DFT results

[PBEsol] LaAgMgIn₄ (P4/mmm): V/N = 25 Å^3/atom
[PBEsol] Ta₃Pd (Pm-3n): V/N = 17 Å^3/atom
[r2SCAN] θ-manganese mononitride: V/N = 9 Å^3/atom
[MACE-MPA-0 (machine-learned potential)] TiSiC₂ (P-4m2), -2% uniaxial strain parallel to [001]: V/N = 12 Å^3/atom
[r2SCAN] NiAs-type BaO (P63/mmc): V/N = 21 Å^3/atom
[r2SCAN] K2NiF4-type dicalcium silicate, +2.4% uniaxial strain parallel to [110]: V/N = 11 Å^3/atom; vs lab value: unstrained Ca2SiO4 (P21/c): volume = 12.33 Å³/atom (diffraction)
[PBEsol] Zr₃TiNb₂N₆ (C2/m): V/N = 11 Å^3/atom
[HSE06] ordered Sr₀.₅Ca₀.₅N₂ (C2), +2% uniaxial strain parallel to [010]: V/N = 14 Å^3/atom
[rev-vdW-DF2] Hf₃SSe₃Te₂ (P3m1): V/N = 26 Å^3/atom
[sX-LDA] L12 Pt₃In (Pm-3m): V/N = 16 Å^3/atom; vs lab value: volume = 15.86 Å³/atom (diffraction)
[r2SCAN+rVV10] RuGe₂ (C2/m): V/N = 15 Å^3/atom
[r2SCAN+rVV10] Ru₂Pd₄NiPtGe₄ (I-42m): V/N = 15 Å^3/atom